{"compound": "Sn2TiHfO8", "space_group": "P3m1", "method": "r2SCAN", "remark": "doubtful", "mean electron mass [electron masses]": 8.06}
{"compound": "CuAgZn4In2Se8", "space_group": "Amm2", "method": "PBE+D3", "mean electron mass [electron masses]": 0.04}
{"compound": "In3AsSb2", "space_group": "P3m1", "method": "PET-OMAD-S (machine-learned potential)", "energy of formation [eV per atom]": -0.10}
{"compound": "CrV3O8", "space_group": "Cmmm", "system": "Sc_V (site 2 of 2), 1 out of 6", "method": "PBEsol", "lattice constant a [Å]": 6.368, "lattice constant b [Å]": 6.459, "lattice constant c [Å]": 5.711, "mean distance from the doped site to its 6 nearest neighbours [Å]": 2.066, "change in volume per atom [%]": 2.421}
{"compound": "AlGaAg2O4", "space_group": "P-3m1", "method": "SevenNet-l3i5 (machine-learned potential)", "bulk modulus [GPa]": 145}
{"compound": "Ni2HfCaC2", "space_group": "P-4m2", "system": "neutral Ni_C, supercell of 24 atoms", "method": "PBE", "density of states within about 0.4 eV of the Fermi level [states/eV per atom]": 0.535}
{"compound": "Ru", "system": "(10-10) slab, thickness ≈ 9 Å, Ni substituted for the outermost Ru", "method": "PBE", "density of states within about 0.2 eV of the Fermi level [states/eV per atom]": 1.594, "spin polarisation near the Fermi level [%]": -1.03, "largest spin moment on one atom [μB]": 0.057}
{"compound": "SnCuAg2", "space_group": "P2_1/m", "method": "r2SCAN", "volume [Å³ per atom]": 17.3}
{"compound": "ordered Sn0.5Ge0.5S", "space_group": "Cm", "system": "(010) slab, slab thickness = 7.7 Å", "method": "LDA", "electron affinity [eV]": 4.09}
{"compound": "MnP-type NiSi", "space_group": "Pnma", "system": "(001) surface, 5.5 Å film", "method": "PBEsol", "surface energy [J/m²]": 2.09}
{"compound": "rhombohedral MoS2", "system": "two-dimensional crystal, 1L", "method": "r2SCAN+D3(BJ)", "cleavage energy [J/m²]": 0.44}
{"compound": "ordered Mg0.5Zn0.5O", "space_group": "P3m1", "system": "(11-20) slab, slab thickness = 9.8 Å", "method": "PBE", "remark": "doubtful: it includes the strain energy of another functional's geometry", "surface energy [J/m²]": 1.14}
{"compound": "rock-salt TaC", "space_group": "Fm-3m", "system": "(110) slab, slab thickness = 9.4 Å", "method": "RPBE", "density of states within about 0.2 eV of the Fermi level [states/eV per atom]": 0.371}
{"compound": "Zn2Mg5O7", "space_group": "C2/m", "method": "PBEsol", "lattice constant a [Å]": 9.461, "lattice constant b [Å]": 4.226, "lattice constant c [Å]": 6.687, "density [g/cm³]": 4.570, "mean distance to the nearest neighbour [Å]": 2.099, "β of the conventional cell [°]": 98.04}
{"compound": "In3NAs2", "space_group": "P3m1", "system": "Ge substituting for As (site 1 of 2), 12.5% Ge", "method": "LDA", "lattice constant a [Å]": 3.967, "lattice constant c [Å]": 10.08, "mean distance from the doped site to its 4 nearest neighbours [Å]": 2.548, "change in volume per atom [%]": -0.387}
{"compound": "NbBiScLiO6", "space_group": "Pm", "method": "PBEsol", "energy of formation [eV per atom]": -2.50}
{"compound": "Mo3NbTaTi", "space_group": "Cmm2", "method": "LDA", "volume [Å³ per atom]": 15.7}
{"compound": "In3Ni2", "space_group": "P-3m1", "method": "WC", "density of states within about 0.2 eV of the Fermi level [states/eV per atom]": 0.339}
{"compound": "Ba2SrSi6", "space_group": "P-3m1", "system": "(11-20) surface, 6.0 Å film", "method": "PBEsol", "work function [eV]": 3.47}
{"compound": "diamond-cubic Ge", "space_group": "Fd-3m", "measured": "volume = 22.64 Å³/atom (298 K, diffraction)", "method": "PET-OMAD-S (machine-learned potential)", "volume [Å³ per atom]": 22.8}
{"compound": "TiH2", "system": "(101) slab, ~8 Å thick", "method": "PBE", "lattice constant a [Å]": 3.202, "lattice constant b [Å]": 5.282, "height between the outermost atoms [Å]": 6.707}
{"compound": "Cd3Se2Te", "space_group": "Cmc2_1", "system": "Cl_Se, 1 out of 12", "method": "r2SCAN", "lattice constant a [Å]": 13.41, "lattice constant b [Å]": 7.722, "lattice constant c [Å]": 7.244, "mean distance from the doped site to its 4 nearest neighbours [Å]": 2.834, "change in volume per atom [%]": 1.247}
{"compound": "rock-salt NaBr", "system": "(001) slab, slab thickness = 9.1 Å", "measured": "NaBr (Fm-3m): electron affinity = 0.4 eV (experimental parameter quoted from the review by Poole et al.)", "method": "LDA+SOC", "electron affinity [eV]": 2.66}
{"compound": "Zr3HfGe2Si6", "space_group": "C2", "method": "PET-OMat-S (machine-learned potential)", "energy of formation [eV per atom]": -0.52}